HSE predicts that Cs6H4IBr in C2/m has a formation energy of -0.72 eV/atom.
SevenNet-0 (machine-learned potential) predicts that Ti2CoAl3 in R-3m has a formation energy of -0.50 eV/atom.
LDA predicts that RbO4Cl in I-42m has a formation energy of -0.98 eV/atom. When RbO4Cl (Pnma) is measured, the formation enthalpy is -437.19 kJ/mol (298 K).
SevenNet-l3i5 (machine-learned potential) predicts that CaTaNO2 in P4mm has a formation energy of -2.31 eV/atom.
r2SCAN+D4 gives Na4AgI5 in Immm a formation energy of -1.40 eV/atom.
GGA-PBEsol predicts that MoAu3 in Pmmn has a formation energy of 0.30 eV/atom.
r²SCAN gives Rb2TiCl4Br2 in I4/mmm a formation energy of -2.02 eV/atom.
PET-OMat-S+D3(BJ) (machine-learned potential) gives MgCd3HgTe5 in R3m a formation energy of -0.39 eV/atom.
MS-B86bl gives NaSr2AcSe4 in P2/m a formation energy of -1.92 eV/atom.
r²SCAN predicts that RbGeSbI6 in P312 has a formation energy of -0.80 eV/atom.
HSE gives AgBS2 in C2/c (remark: doubtful: it relaxed to a cell whose proportions differ from the given one's by over 8%) a formation energy of -0.34 eV/atom.
SevenNet-0 (machine-learned potential) predicts that NiPtPb2 in P-3m1 has a formation energy of -0.10 eV/atom.
LDA predicts that AlGa4N5 in I4/m (remark: doubtful: it includes the strain energy of another functional's geometry) has a formation energy of -0.59 eV/atom.
PET-OMat-S (machine-learned potential) predicts that BiAuTe2 in R-3m has a formation energy of -0.09 eV/atom.
GGA-PBEsol predicts that Rb2LiIrBr6 in P-3m1 has a formation energy of -1.28 eV/atom.
LDA predicts that Mg2Zn3Se3Te2 in Cm (remark: doubtful: it includes the strain energy of another functional's geometry) has a formation energy of -0.73 eV/atom.
LDA gives Sc2GaAlN4 in P4mm a formation energy of -1.59 eV/atom.
LDA predicts that W2SiGe in Cmmm has a formation energy of 0.28 eV/atom.
PET-OMAD-S (machine-learned potential) gives TiRhPtAu in Pmmm a formation energy of -0.65 eV/atom.
MACE-MPA-0 (machine-learned potential) gives K3HfZr2Te6 in Cm a formation energy of -0.97 eV/atom.
rev-vdW-DF2 predicts that In3Au4Sn in Im-3m (remark: doubtful: it includes the strain energy of another functional's geometry) has a formation energy of -0.05 eV/atom.
PET-OMat-S (machine-learned potential) predicts that LaNi in R-3m has a formation energy of -0.28 eV/atom. Experiment gives LaNi (CrB type, Cmcm) a formation enthalpy of -49.6 kJ/mol, or -0.257 eV/atom.
SCAN predicts that Ba3Sc4O9 in R-3m (remark: doubtful: it includes the strain energy of another functional's geometry) has a formation energy of -3.60 eV/atom.
vdW-DF-C09 predicts that full-Heusler MnNi2Al has a formation energy of -0.38 eV/atom. In the lab, MnNi2Al (alloy, Pm-3m) shows a formation enthalpy of -128 kJ/mol (high-temperature direct reaction calorimetry).